Calculated properties

Crystal & Symmetry & Case & Method & Remark & Result & experiment \\
\hline
gallium monophosphide (GaP) & - & at p = 4 GPa & DFT (PBE) & without LO-TO splitting & highest zone-center phonon frequency 363 cm⁻¹ & GaP (zinc blende, F-43m) at ambient pressure: highest zone-centre phonon 367.3 cm⁻¹ (300 K, Raman scattering) \\
Ni$_{2}$InSb & Fm$\bar{3}$m & at p = 4 GPa & DFT (PBEsol) & - & density of states within about 0.2 eV of the Fermi level 0.497 states/eV per atom; mean Fermi velocity 4.729 10⁵ m/s & - \\
germanium antimonide (GeSb) & Fm$\bar{3}$m & (001) biaxial strain, ε = +3% & RPBE+SOC & - & density of states at the Fermi level 0.560 states/eV per atom; mean Fermi velocity 12.94 10⁵ m/s & - \\
Mo2SSeTe2 & P3m1 & -2% biaxial strain in the (0001) plane & DFT-LDA & - & energy relative to the unstrained cell 11.91 meV/atom; mean in-plane stress, positive in tension -4.678 GPa & - \\
Ti3Hg & Pm-3m & - & DFT-LDA & - & density of states at the Fermi level 1.083 states/eV per atom & - \\
Sn$_{2}$HfGeAs$_{4}$ & Cm & - & r2SCAN meta-GGA & - & volume 29.1 Å³ per atom & - \\
tantalum dioxide fluoride (TaO$_{2}$F) & P4$_{2}$/mmc & biaxially strained by -2.4% in the (100) plane, cell otherwise fixed & DFT (PBEsol) & - & energy relative to the unstrained cell 35.38 meV/atom; mean in-plane stress, positive in tension -16.20 GPa & - \\
boron monophosphide (BP) & P$\bar{6}$m2 & - & DFT-LDA & - & volume 15.1 Å³ per atom & BP (F-43m): volume 11.77 Å³/atom (diffraction) \\
wurtzite aluminum monophosphide & P6$_{3}$mc & - & PW91 & - & bulk modulus 80 GPa & AlP (F-43m): bulk modulus 95 GPa \\
mercury gallium sulfide (HgGa$_{2}$S$_{4}$) & C2 & - & HSE06 hybrid DFT & - & calculated band gap 2.77 eV & HgGa2S4 (phase not stated): band gap 2.84 eV (direct) \\
Ta$_{3}$VO$_{8}$ & P2/m & - & r2SCAN meta-GGA & doubtful & volume 11.6 Å³ per atom & - \\
RbNaLi$_{2}$O$_{2}$ & Pmn2$_{1}$ & -1.2% uniaxial deformation along [001] & DFT (PBEsol) & - & lattice constant a 3.440 Å; lattice constant b 6.112 Å; lattice constant c 8.868 Å; density 2.749 g/cm³; mean distance to the nearest neighbour 2.103 Å; shortest distance from Na to its first shell of neighbours 2.264 Å & - \\
W$_{3}$Pt$_{2}$Si$_{4}$ & C2/m & - & r2SCAN meta-GGA & - & formation energy -0.01 eV per atom & - \\
Sn$_{5}$C$_{4}$Ge & P3m1 & - & r2SCAN+rVV10 & doubtful & density of states within about 0.2 eV of the Fermi level 0.126 states/eV per atom & - \\
B2 PtAl & Pm-3m & +0.75% biaxial strain in the (001) plane & PET-OMAD-S (machine-learned potential) & without LO-TO splitting & highest zone-center phonon frequency 230 cm⁻¹ & - \\
titanyl fluoride (TiOF$_{2}$) & P4/mmm & - & GW (G0W0 from PBE) & - & calculated smallest direct gap 4.229 eV & - \\
Ba2YNbO6 & Fm-3m & - & HSEsol & - & calculated smallest direct gap 4.341 eV & band gap 3.8 eV (powder, diffuse reflectance) \\
BaMg$_{2}$P$_{2}$ & P$\bar{3}$m1 & - & r2SCAN meta-GGA & - & calculated band gap 1.50 eV & - \\
PdPtNi$_{2}$O$_{4}$ & C2/m & (100) biaxial strain, ε = -1.2% & DFT-LDA & - & density of states within about 0.2 eV of the Fermi level 0.666 states/eV per atom; energy relative to the unstrained cell 3.630 meV/atom; mean in-plane stress, positive in tension -4.552 GPa & - \\
MgBe$_{2}$As$_{2}$ & P$\bar{3}$m1 & - & rSCAN & - & volume 15.8 Å³ per atom & - \\
L12 PtNi$_{3}$ & Pm$\bar{3}$m & - & SevenNet-l3i5 (machine-learned potential) & - & bulk modulus 212 GPa & - \\
FePd$_{3}$B$_{4}$ & Cm & - & MACE-MPA-0 (machine-learned potential) & - & volume 10.2 Å³ per atom & - \\
SrBeTiPb$_{2}$ & P4/nmm & (001) biaxial strain, ε = +0.75% & DFT (PBE) & doubtful & lattice constant a 4.651 Å; lattice constant c 11.65 Å; shortest distance from Pb to its first shell of neighbours 2.555 Å; longest distance from Pb to its first shell of neighbours 2.747 Å; strain normal to the (001) plane 0.380 % & - \\
Li$_{2}$SrGa$_{2}$ & I4/mmm & (001) biaxial strain, ε = +3% & PET-OMat-S (machine-learned potential) & without LO-TO splitting & highest zone-center phonon frequency 310 cm⁻¹ & - \\